Simulation summary

- LaZnAl<sub>2</sub>Ge (I4mm): r²SCAN density 5.524 g/cm³, mean distance to the nearest neighbour 2.662 Å, lattice constant a 4.256 Å, lattice constant c 10.98 Å, mean distance from the Ge site to its 5 nearest neighbours 2.637 Å
- Ba2TlNbO6 (I4/m): optB88-vdW calculated smallest direct gap 2.253 eV
- SnSe, nanosheet: HSE06@PBE ionization potential 4.30 eV
- CO (Fm-3m): RPA@r2SCAN (remark: doubtful: it includes the strain energy of another functional's geometry) energy relative to the P213 structure 2978 meV/atom
- In<sub>2</sub>Al<sub>2</sub>NAs<sub>3</sub> (Amm2): WC (remark: doubtful: the average over energy may be far from the value at the Fermi level itself, and can even change the other way) density of states within about 0.2 eV of the Fermi level 0.130 states/eV per atom
- Ge2BiNbO6 (R3): mBJ hole mass (harmonic mean over directions) 0.818 m_e
- CdZn<sub>2</sub>HgS<sub>4</sub> (I-4): GGA-PBEsol electron effective mass 0.11 m_e
- Ac<sub>2</sub>SeTeH<sub>2</sub> (P-3m1): r²SCAN elastic constant C33 105.0 GPa, elastic constant C44 44.47 GPa, Poisson's ratio (Hill average) 0.226, longitudinal speed of sound in a polycrystal 3.928 km/s, transverse speed of sound in a polycrystal 2.338 km/s, elastic Debye temperature 267.9 K
- In<sub>7</sub>P<sub>5</sub>As<sub>2</sub> (I-4m2), (100) in-plane biaxial strain of +3%: GFN1-xTB (tight binding) volume 27.9 Å³/atom
- CsCd4Bi3 (P4/mmm): PET-OMat-S (machine-learned potential) (remark: without LO-TO splitting) highest zone-center phonon 110 cm-1
- ReFe (Pmma): PET-OMat-S (machine-learned potential) (remark: without LO-TO splitting) highest zone-center phonon 246 cm-1
- AsSb<sub>2</sub>S<sub>4</sub> (R-3m): TM density of states within about 0.2 eV of the Fermi level 0.348 states/eV per atom
- Mn<sub>2</sub>O<sub>3</sub> (R-3), (0001) in-plane biaxial strain of -2%: HSE06 largest spin moment on one atom 4.671 μB [experimental value: unstrained Mn2O3 (Pbca): ordered moment = 3.3 μB (for Mn, 2 K, neutron powder diffraction)]
- wurtzite GeC (P63mc): GGA-PBEsol calculated smallest direct gap 2.905 eV
- Sr<sub>4</sub>Sn<sub>3</sub>Si (Pmm2): GGA-PBEsol volume 32.0 Å³/atom
- CsRb<sub>3</sub>P<sub>2</sub>Br<sub>10</sub> (Pmm2): GGA-PBEsol hole mass (harmonic mean over directions) 1.699 m_e
- ScZr2Ag3Al3 (Amm2): PBEsol+SOC volume 18.3 Å³/atom
- SrHg<sub>4</sub>Ge<sub>3</sub> (P4/mmm): MACE-MPA-0 (machine-learned potential) (remark: without LO-TO splitting) highest zone-center phonon 196 cm-1
- Rb2GeSb2 (Ibam): SevenNet-0+D3(BJ) (machine-learned potential) (remark: without LO-TO splitting) highest zone-center phonon 198 cm-1
- NaMgYI6 (P312), on the lattice of NaMgBiI6: AM05 electron effective mass 0.77 m_e
- Lu<sub>2</sub>ZnNi<sub>2</sub> (Immm): GGA-PBEsol volume 16.8 Å³/atom
- Nb (Im-3m), +1.6% biaxial strain in the (110) plane: TM volume 18.0 Å³/atom [experimental value: unstrained Nb (Im-3m): volume = 18.07 Å³/atom (diffraction)]
- AlB4Sb5 (Imm2): MACE-MPA-0 (machine-learned potential) elastic Debye temperature 338.7 K
- Pt4NiCd (P4/mmm): GGA-PBEsol volume 14.8 Å³/atom
- Hg<sub>3</sub>Be<sub>5</sub>S<sub>7</sub>Se (P3m1), +2.4% biaxial (10-10) strain at constant perpendicular cell length: r²SCAN energy relative to the unstrained cell 12.21 meV/atom, mean in-plane stress, positive in tension 4.250 GPa
- Co2AlIn (P-3m1): r²SCAN volume 13.3 Å³/atom
- Hf<sub>2</sub>NbAl (Cmcm), -2% [001] uniaxial strain: MACE-MPA-0 (machine-learned potential) energy relative to the unstrained cell 3.843 meV/atom, uniaxial stress, positive in tension -3.247 GPa
- SnGeO<sub>4</sub> (I-4): r²SCAN bulk modulus 21 GPa
- Cd<sub>3</sub>MnTe<sub>4</sub> (R3m), ferromagnetic order: GGA-PBEsol formation energy -0.25 eV/atom
- Ga<sub>3</sub>Al<sub>2</sub>As<sub>4</sub>Sb (Cm): LAK (remark: doubtful) electron effective mass 0.21 m_e
- rhombohedral S (R-3), +2.25% biaxial strain in the (0001) plane: rev-vdW-DF2 electron effective mass 0.80 m_e
- Hf<sub>5</sub>ZrZn<sub>2</sub>O<sub>2</sub> (Amm2), pressure: 8 GPa: r²SCAN calculated band gap 0.00 eV